## ZrSiC2 [P3m1]
PET-OMat-S (machine-learned potential) results
cell volume per atom: 13.6 Å³/atom

## defect chalcopyrite ZnAl₂Se₄
PET-OMAD-S (machine-learned potential) results
cell volume per atom: 23.5 Å³/atom
measured: volume = 23.58 Å³/atom (diffraction)